According to PBE+D3(BJ), germanium(IV) sulfide-II has a V/N of 22.9 Å³/atom. Experiment gives GeS2 (I-42d) a volume of 22.88 Å³/atom (diffraction). At the PBE level, hcp aluminum (P6$_{3}$/mmc) shows a V/N of 16.6 Å³/atom. When Al (Fm-3m) is measured, the volume is 16.60 Å³/atom (diffraction).